* ScAlN2 [I41/amd]: RPBE formation energy -1.5 eV/atom
* SnSi5 [C2/m], +1.5% biaxial strain in the (100) plane: PET-MAD-S 1.6 (machine-learned potential) volume 23 Å³/atom
* Hf2SSeTe2 [P3m1, no. 156], P3m1-ordered, unlike-pair fraction 10%: PET-OMat-S (machine-learned potential) (remark: doubtful: it includes the strain energy of another functional's geometry) energy relative to the P3m1 order with 20% unlike pairs 4.515 meV/atom
* HfVTi2O8 [Cmm2, no. 35]: HSEsol net magnetic moment 0.1 μB/atom
* PbTi2SnS6 [P4/mmm, no. 123]: SevenNet-l3i5 (machine-learned potential) lowest optical phonon at the zone centre (negative if imaginary) -138.7 cm⁻¹
* Si4CSn3 [Pm, no. 6], ε_[100] = +0.8%, uniaxial: r²SCAN density of states within about 0.2 eV of the Fermi level 0.189 states/eV per atom, energy relative to the unstrained cell 0.444 meV/atom, uniaxial stress, positive in tension 0.785 GPa
* Al3P2As [Imm2]: r²SCAN+D3(BJ)-ATM static dielectric constant 10
* CsCl-type CsI [Pm-3m], at 4 GPa: GW (G0W0@PBE) calculated band gap 5.5 eV; vs measured: CsI (CsCl type, Pm-3m) at ambient pressure: band gap 6.1 eV (mostly low-temperature values)
* LiGaO2 [Imma]: MS2 (remark: doubtful: it includes the strain energy of another functional's geometry) energy relative to the R-3m order 95.37 meV/atom
* zircon-type LuVO4: PBE (remark: doubtful) hole mass (harmonic mean over directions) 5.585 m_e
* YGe2InTe5 [P3m1, no. 156]: LAK (remark: doubtful: it includes the strain energy of another functional's geometry) formation energy -0.4 eV/atom
* LuMg3 [Pm-3m, no. 221]: PBEsol bulk modulus 43 GPa
* LaMnGa2 [P4/mmm, no. 123], (001) biaxial strain, ε = +2.4%: MACE-MPA-0 (machine-learned potential) energy relative to the unstrained cell 6.256 meV/atom, mean in-plane stress, positive in tension 2.042 GPa
* Ga6AlAs7 [R3m, no. 160], ε_[1-100] = -3%, uniaxial: PBEsol lattice constant a 3.927 Å, lattice constant c 68.96 Å, density 5.143 g/cm³, mean distance to the nearest neighbour 2.424 Å, shortest distance from Al to its first shell of neighbours 2.427 Å, longest distance from Al to its first shell of neighbours 2.459 Å
* Sb3AsSe3 [R3m, no. 160]: r²SCAN volume 34 Å³/atom
* defect chalcopyrite CdGa2Se4, (001) biaxial strain, ε = -3%: LDA mean electron effective mass 0.12 m_e; vs measured: unstrained CdGa2Se4 (I-4): electron mass 0.14 m_e (single crystal, 13 K, analysis of measured exciton spectra)
* cubic SrZrO3: AM05 calculated band gap 3.3 eV
* SnHfSi2O8 [Pm, no. 6], Pm-ordered, unlike-pair fraction 22%: r²SCAN (remark: doubtful: a label or description may not fit the structure that was computed) calculated band gap 3.0 eV
* Cu2InGaO4 [P2/m, no. 10], ε_[100] = -1%, uniaxial: B3LYP calculated smallest direct gap 2.672 eV
* SnGeSeTe [Pmn21, no. 31]: rev-vdW-DF2 volume 28 Å³/atom
* orthorhombic MgSiN2 [Pna21], +2% uniaxial strain along [100]: PBE hole mass (harmonic mean over directions) 1.436 m_e, energy relative to the unstrained cell 3.210 meV/atom, uniaxial stress, positive in tension 4.888 GPa
* FeCoNi2B4 [Pmm2], Pmm2 order with 60% unlike pairs: MACE-MPA-0 (machine-learned potential) volume 8 Å³/atom
* α-quartz SiO2, (0001) biaxial strain, ε = -1.2%: r²SCAN mean electron effective mass 0.49 m_e; vs measured: SiO2 (amorphous): electron mass 0.5 m_e (film, tunnelling effective mass, thermally grown thin oxide, Fowler-Nordheim tunnelling)
* double perovskite Cs2AgInF6 [Fm-3m, no. 225]: PBEsol lattice constant a 9.012 Å, density 5.467 g/cm³, mean distance to the nearest neighbour 2.345 Å
* V2MnCoP2 [R3m]: PBE bulk modulus 205 GPa
* TaNi6Ge3Si3 [P-6m2, no. 187]: PBEsol volume 12 Å³/atom
* AgInS2 [I-42d, no. 122], constrained to the AgInSe2 lattice: MACE-MPA-0+D3(BJ) (machine-learned potential) (remark: without LO-TO splitting) highest zone-center phonon frequency 280 cm-1
* TiNiGe [Pnma, no. 62]: PBE formation energy -0.7 eV/atom
* ScInAl2N4 [Imma], Imma order with 46% unlike pairs: SevenNet-l3i5 (machine-learned potential) volume 10 Å³/atom
* HfSi [Cmmm, no. 65]: PBEsol (remark: without LO-TO splitting) highest zone-center phonon frequency 319 cm-1
* Cs2Sn4Cl5Br5 [Cm, no. 8]: HSE06@PBE calculated smallest direct gap 3.892 eV
* GaAl3N4 [Cm, no. 8], (001) biaxial strain, ε = +1.2%: PBEsol energy relative to the unstrained cell 3.494 meV/atom, mean in-plane stress, positive in tension 4.418 GPa